Calculated properties

RbAl2F6 (space group R-3m) / r²SCAN / formation energy -3.40 eV/atom
AgFe2GaTe4 (space group I-42m) / r2SCAN+rVV10 / net magnetic moment 0.00 μB/atom
dipotassium sodium aluminum hexafluoride (space group Fm-3m) / PBEsol, quasi-harmonic to first order / mean linear thermal expansion at 300 K by PBEsol 31.9 10⁻⁶/K / mean Grüneisen parameter at 300 K by PBEsol 1.66 / thermal pressure coefficient at 300 K by PBEsol 4.34 MPa/K
PbGeTe2 (space group R3m) / r2SCAN+rVV10 / formation energy -0.23 eV/atom
CdFeF5 (space group C2/c) / r2SCAN+U / spin polarisation of a current along its best direction 0.0 % / largest altermagnetic splitting 0.00 eV / mean altermagnetic splitting 0.000 eV / lead of the best altermagnetic order over the best other -0.3 meV per magnetic atom
LiGdO2 (space group C2/m) / r²SCAN / calculated least direct gap 3.07 eV
tantalum oxide trifluoride (space group Immm) / r2SCAN+rVV10 / formation energy -3.34 eV/atom
AgSnF6 (space group P21/c) / r²SCAN / net magnetic moment 0.00 μB/atom
Mn3Co11Si2 (space group Pm-3m) / r²SCAN / largest atomic moment 3.33 μB / magnetisation 1.87 T / size of the spin polarisation at Fermi level 39 % / lead of parallel spins over the best other order 70 meV per magnetic atom
PtSiS (space group P213) / r²SCAN / volume 16.3 Å³/atom
Cs3IO5 (space group Cmcm) / HSE06 / calculated band gap 3.98 eV
Ca2BiVO6 (space group Cmc21) / HSE06 / calculated least direct gap 4.21 eV
KNaFe2O4 (space group Pc) / PBE / largest atomic moment 3.19 μB / magnetisation 0.00 T / lead of parallel spins over the best other order -634 meV per magnetic atom
Lu3Co8Zn (space group R-3m) / r²SCAN (remark: the magnetic order is undecided) / largest atomic moment 1.76 μB / magnetisation 0.00 T / size of the spin polarisation at Fermi level 0.0 % / lead of parallel spins over the best other order -2 meV per magnetic atom
beta-gallium sesquioxide (space group C2/m) / r2SCAN+rVV10 / bulk modulus 186 GPa; vs observed: bulk modulus = 182.6 GPa (single crystal, resonant ultrasound spectroscopy)
ScB2C (space group Pbam) / PBE / volume 9.3 Å³/atom
LaIn2 (space group Imma) / r²SCAN / largest atomic moment 0.16 μB / magnetisation 0.05 T / size of the spin polarisation at Fermi level 4 % / lead of parallel spins over the best other order 17 meV per magnetic atom
sodium germyl (space group R3m) / r²SCAN / density 2.22 g/cm³ / energy above competing phases 71 meV/atom / cohesive energy 2.44 eV/atom
Y2GeI2 (space group R-3m) / r2SCAN+D4 / density 5.08 g/cm³ / energy above competing phases -58 meV/atom
Cs2LiScCl6 (space group P-3m1) / r2SCAN+rVV10 / calculated band gap 4.34 eV
palladium phosphide sulfide (space group C2/c) / HSEsol / net magnetic moment 0.00 μB/atom
Tl2Cr3F9 (space group P1) / r2SCAN+U / density 5.81 g/cm³ / energy above competing phases 46 meV/atom
CsK2As (space group P4/mmm) / PBE / formation energy -0.21 eV/atom
Tl4TeO5 (space group P-1) / r2SCAN+rVV10 / formation energy -0.97 eV/atom